First-principles data

Task: estimate the PBE result for the (0001) surface of Zr3CN [R-3, no. 148] (film thickness 5.3 Å) (remark: doubtful: it includes the strain energy of another functional's geometry).
Answer: surface energy 2.89 J/m2

Q: What does LDA give for the (1 0 0) surface of strontium hafnium oxide [Pnma, no. 62] (film thickness 8.6 Å)?
A: The electron affinity is 2.29 eV.

Task: estimate the r2SCAN result for thallium lead triiodide [Cmcm, no. 63].
Answer: calculated band gap 2.53 eV
When TlPbI3 (Cmcm) is measured, the band gap is 2.23 eV (powder, 295 K, diffuse reflectance).

Q: What does r2SCAN give for Hf3ZrN4 [P4/mmm]?
A: The density of states within about 0.4 eV of the Fermi level is 0.304 states/eV per atom.

Q: What does PBEsol give for LaAlH6 [R-3m, no. 166]?
A: The lattice constant a is 6.427 Å and the lattice constant c is 6.246 Å.
Experiment gives it a = 6.527, c = 6.321 Å (powder, diffraction refinement).

Q: What does PBE+D3(BJ) give for an ultrathin sheet of Td-tungsten(IV) telluride (2 monolayers)?
A: The mean distance to the nearest neighbour is 2.747 Å, the height between the outermost atoms is 11.07 Å and the mean spacing of the layers is 6.883 Å.

Q: What does PBEsol give for Rb2BrI [P4/mmm, no. 123]?
A: The volume is 37.6 Å³/atom.

Task: estimate the PBE result for the (1 1 0) surface of barium yttrium niobate [Fm-3m, no. 225] (film thickness 6.0 Å).
Answer: electron affinity 2.71 eV

Q: What does MACE-MPA-0 (machine-learned potential) give for the (1 0 0) surface of CaBe2Ge2 [P4/nmm, no. 129] (film thickness 8.1 Å)?
A: The surface energy is 0.80 J/m2.

Q: What does PBE give for InGaBi2 [P3m1] (remark: without LO-TO splitting)?
A: The highest zone-center phonon is 167 cm-1.

Task: estimate the PBEsol result for the (0 0 1) surface of Ta2VSi6 [C222, no. 21] (film thickness 19.4 Å).
Answer: work function 4.06 eV

Task: estimate the optB88-vdW result for the (1 0 0) surface of RbAuI3 [C2/m, no. 12] (film thickness 11.7 Å).
Answer: ionization potential 5.19 eV

Task: estimate the r2SCAN result for the (001) surface of Ni3In2Sb2 [C2/m] (5.0 Å film).
Answer: surface energy 0.55 J/m2

Task: estimate the PBE result for InScAlN3 [Cm, no. 8].
Answer: volume 13.6 Å³/atom

Task: estimate the MACE-MPA-0 (machine-learned potential) result for FeCoPd [P3m1, no. 156].
Answer: volume 13.1 Å³/atom

Task: estimate the r2SCAN result for a neutral Si vacancy in A15 Mo3Si [Pm-3n] (32-atom cell, Si-rich) (remark: doubtful: it includes the strain energy of another functional's geometry).
Answer: formation energy 3.36 eV

Q: What does r2SCAN give for ilmenite-type nickel titanium trioxide?
A: The volume is 10.0 Å³/atom.
As measured, it has a volume of 10.08 Å³/atom (diffraction).

Q: What does PBEsol give for ditantalum pentoxide [C2/m, no. 12]?
A: The lattice constant a is 8.523 Å, the lattice constant b is 6.739 Å and the lattice constant c is 5.740 Å.

Q: What does PBEsol give for the (10-10) surface of Ti2CrN3 [P-3m1] (5.1 Å film)?
A: The work function is 3.67 eV.

Q: What does PBE+D3(BJ) give for a sheet of In2SeS [C2/m] (1 layer)?
A: The cleavage energy is 0.47 J/m2.

Q: What does HSE06@PBE give for an ultrathin sheet of gallium monosulfide [R-3m, no. 166] (2 monolayers)?
A: The ionization potential is 6.38 eV.
In the lab, GaS (P63/mmc) shows an ionisation energy of 6.5 eV.

Task: estimate the RPBE result for Na2TaNbO6 [R3, no. 146] (remark: doubtful).
Answer: hole mass (harmonic mean over directions) 4.342 m_e

Task: estimate the PBE result for CSi4 [C2/m].
Answer: shortest distance between two atoms 1.439 Å

Task: estimate the MACE-MPA-0 (machine-learned potential) result for cubic Ag2O [Pn-3m].
Answer: bulk modulus 61 GPa